Simulation summary

When AlB2-type VB₂ is calculated with MACE-MPA-0 (machine-learned potential), the volume is 7.8 Å³ per atom. Measurements on VB2 (P6/mmm) find a volume of 7.82 Å³/atom (diffraction).
We ran revPBE on CuAu-type In₀.₅Ga₀.₅As (+1.5% biaxial strain parallel to (001), zero out-of-plane strain) (remark: without LO-TO splitting) and found that its top optical phonon is 217 cm⁻¹.
We ran PET-MAD-S 1.6 (machine-learned potential) on ordered HgS₀.₅Se₀.₅ [No. 156] and found that its lowest optical phonon at the zone centre (negative if imaginary) is 12.68 cm⁻¹.
We ran EAM (force field) on CoPt2Ni [Pmmm] and found that its volume is 12.8 Å³ per atom.